{"compound": "Pb4CdS5", "space_group": "I4", "system": "(110) surface, 6.5 Å film", "method": "DFT-r2SCAN", "calculated smallest direct gap [eV]": 2.284}
{"compound": "K4CdBi2(11-20)", "space_group": "No. 166", "system": "slab thickness = 9.1 Å", "method": "DFT-r2SCAN", "calculated smallest direct gap [eV]": 0.445}
{"compound": "Hf3N4 (trihafnium tetranitride)", "space_group": "No. 12", "method": "r2SCAN+rVV10", "calculated smallest direct gap [eV]": 1.275, "experiment": "Hf3N4 (I-43d): band gap = 1.8 eV (at an unstated temperature, by x-ray absorption and emission)"}
{"compound": "Zr3N4", "space_group": "R-3m", "system": "(11-20) surface, 6.8 Å film", "method": "DFT-HSE06", "calculated smallest direct gap [eV]": 2.212, "experiment": "bulk Zr3N4 (cubic Th3P4 type, I-43d): band gap = 1.6 eV (direct; spectroscopy combined with theory, soft X-ray spectroscopy)"}
{"compound": "LiBaGaP2(100)", "space_group": "No. 12", "system": "slab thickness = 5.4 Å", "method": "HSE12", "calculated smallest direct gap [eV]": 1.929}
{"compound": "PbHfO3", "space_group": "R-3", "system": "(10-11) surface, 13.9 Å film", "method": "DFT-r2SCAN", "calculated smallest direct gap [eV]": 2.954, "experiment": "bulk PbHfO3 (perovskite, Pbam): band gap = 3.4 eV (optical measurement)"}
{"compound": "K2YO6I(110)", "space_group": "No. 225", "system": "slab thickness = 8.7 Å", "method": "HSE12", "calculated smallest direct gap [eV]": 3.628}
{"compound": "ordered ZnS0.4Se0.2Te0.4(010)", "space_group": "No. 8", "system": "slab thickness = 6.0 Å", "method": "DFT-HSE06", "calculated smallest direct gap [eV]": 2.981}
{"compound": "MgAs2", "system": "(001)-oriented film, t ≈ 8 Å, outermost As atoms replaced with Sb", "method": "HISS", "calculated smallest direct gap [eV]": 1.872}
{"compound": "ordered SnS0.25Se1.75", "space_group": "No. 8", "method": "r2SCAN+D3(BJ)", "calculated smallest direct gap [eV]": 1.088}
{"compound": "ZnTe", "space_group": "F-43m", "system": "(110) surface, 4.3 Å film", "method": "DFT (LDA)", "calculated smallest direct gap [eV]": 2.419, "experiment": "bulk ZnTe (F-43m): band gap = 2.39 eV (2 K)"}
{"compound": "CuInS2", "space_group": "Pnma", "system": "(100) surface, 12.8 Å film", "method": "PBEsol+D3", "calculated smallest direct gap [eV]": 0.855, "experiment": "bulk CuInS2 (I-42d): band gap = 1.5 eV (optical absorption and thermoreflectance)"}
{"compound": "ordered Cd0.5Zn0.5Te(110)", "space_group": "No. 26", "system": "slab thickness = 7.7 Å", "method": "DFT-HSE06", "calculated smallest direct gap [eV]": 2.366}
{"compound": "In2PAs", "space_group": "Pca21", "system": "(100) surface, 3.6 Å film", "method": "DFT-r2SCAN", "calculated smallest direct gap [eV]": 2.248}
{"compound": "Ag2SiS3", "space_group": "No. 36", "method": "DFT-PBEsol", "calculated smallest direct gap [eV]": 1.537}
{"compound": "Ga2SeS", "space_group": "P-3m1", "system": "sheet, 3 layers", "method": "PBEsol+D3(BJ)", "calculated smallest direct gap [eV]": 1.669}
{"compound": "LaAlO3 (lanthanum aluminium oxide)", "space_group": "No. 15", "method": "DFT-HSE06", "calculated smallest direct gap [eV]": 6.278, "experiment": "LaAlO3 (R-3c): band gap = 5.6 eV (single crystal, optical measurement)"}
{"compound": "Sc2Ge2Te5(010)", "space_group": "No. 8", "system": "slab thickness = 5.8 Å", "method": "DFT-HSE06", "calculated smallest direct gap [eV]": 1.996}
{"compound": "KRhTe2(10-10)", "space_group": "No. 164", "system": "slab thickness = 17.7 Å", "method": "HSE03+SOC", "calculated smallest direct gap [eV]": 0.848}
{"compound": "ScNbO4 (scandium orthoniobate)", "space_group": "No. 15", "method": "GAM", "calculated smallest direct gap [eV]": 3.495, "experiment": "ScNbO4 (monoclinic wolframite-type, P2/c): band gap = 4.8 eV (powder, UV-vis diffuse reflectance)"}
{"compound": "Mg5ZnO6(110)", "space_group": "No. 115", "system": "slab thickness = 7.9 Å", "method": "HLE16", "calculated smallest direct gap [eV]": 3.897}
{"compound": "TeP2O6F2", "space_group": "No. 147", "method": "r2SCAN+D3(BJ)", "calculated smallest direct gap [eV]": 4.280}
{"compound": "ordered Mg0.5Hg0.5Te(11-20)", "space_group": "No. 156", "system": "slab thickness = 4.6 Å", "method": "DFT-PBEsol", "calculated smallest direct gap [eV]": 2.202}
{"compound": "hexagonal trisodium phosphide(10-10)", "space_group": "No. 194", "system": "slab thickness = 4.3 Å", "method": "DFT-r2SCAN", "calculated smallest direct gap [eV]": 0.223}